1. thallium nickel selenide Tl₂Ni₃Se₄ (Fmmm, no. 69), +3.6% shear strain between [010] and [100]: PBEsol (remark: doubtful: it relaxed to a cell whose proportions differ from the given one's by over 8%) E_strained − E_unstrained 1.383 meV atom⁻¹, stress in shear 0.595 GPa
2. CdCl2, sheet: BLYP average in-plane Young's modulus of the sheet 21.24 N/m
3. Mg2Cd2ZnSe5 (Cm): HSE06 theoretical band-gap energy 2.43 eV
4. Au4AgCuAl2 (R-3m): MACE-MPA-0 (machine-learned potential) polycrystalline shear modulus in the Voigt-Reuss-Hill approximation 12.49 GPa, Hill Young's modulus E_H 36.21 GPa, second-order elastic constant C11 165.9 GPa, second-order elastic constant C12 109.0 GPa, second-order elastic constant C13 97.05 GPa, second-order elastic constant C33 147.8 GPa
5. LaBr3 (R-3): r2SCAN+D3(BJ) B_0 9 GPa
6. Fe-Pt-Pd compound Fe₅Pt₆Pd (Cmmm, no. 65), spins ferromagnetic: r2SCAN DOS within ~0.4 eV of E_F 0.642 states/eV per atom, spin polarization near the Fermi level -45.61 %, maximum spin magnetic moment on a single atom 3.303 μB
7. Pb₂OF₂ (P4₂/nmc, no. 137), on the lattice of Sn2OF2: r2SCAN effective mass of electrons 0.46 mₑ
8. Ta3TiMn8Al4 (Pm-3m): BLYP theoretical band-gap energy 0.00 eV
9. NiGaSe2 (Fdd2): SOGGA DOS within ~0.4 eV of E_F 0.700 states/eV per atom
10. BaSrCa₂Bi₂O (I4mm, no. 107): SevenNet-l3i5 (machine-learned potential) average volume per atom 30.8 Å³/atom
11. gallium scandium aluminum oxide Ga₂ScAlO₆ (C2/m, no. 12): vdW-DF2 average volume per atom 11.0 Å³/atom
12. Hf-Cr-Ru-Al compound HfCrRuAl (F4̄3m, no. 216), +2.4% biaxial strain in the (111) plane, other dimensions held: r2SCANh net magnetic moment μ 0.75 μ_B/atom
13. scandium hafnium arsenide ScHfAs (P4/nmm, no. 129): HSEsol theoretical band-gap energy 0.00 eV
14. magnesium mercury zinc telluride Mg₂HgZn₂Te₅ (I4̄m2, no. 119): r2SCAN-L effective mass of electrons 0.14 mₑ
15. BaPbAl4S8 (P422), +3% biaxial strain in the (100) plane: Hartree-Fock theoretical E_g (direct) 10.13 eV
16. cubic AlN (F4̄3m, no. 216), at 6 GPa: evGW0@r2SCAN theoretical E_g (direct) 6.730 eV [experiment: AlN (F-43m): smallest direct gap 5.93 eV (film, spectroscopic ellipsometry)]
17. calcium silver chloride CaAgCl₆ (R3̄m, no. 166): LDA (remark: without LO-TO splitting) highest optical phonon frequency at Γ 304 1/cm
18. beryllium magnesium sulfide BeMg₃S₄ (I4̄2m, no. 121): PBEsol average volume per atom 20.2 Å³/atom
19. Sn₂Si₅C (I4̄, no. 82), +3.6% biaxial strain in the (001) plane: PBE0 (remark: doubtful) theoretical E_g (direct) 1.172 eV
20. Cr-Al compound Cr₄Al₃ (I4/mmm, no. 139), +0.8% biaxial strain in the (001) plane: PBEsol net magnetic moment μ 0.11 μ_B/atom
21. Ru-Ag-Ni-Al compound Ru₂AgNiAl₄ (P4mm, no. 99): TM ΔE_f -0.52 eV/atom
22. iridium nickel selenide Ir₅NiSe₈ (F4̄3m, no. 216): PBEsol+DMFT maximum long-time d-shell magnetic moment in the paramagnetic phase 0.140 μB, instantaneous d-shell moment (maximum over sites) 1.025 μB, m*/m_band 1.102
23. Sr6TaS8 (Fm-3m): SOGGA average volume per atom 26.7 Å³/atom
24. molybdenum silicide Mo₂Si (P3̄1m, no. 162), -0.75% biaxial strain in the (0001) plane: PBEsol average volume per atom 17.2 Å³/atom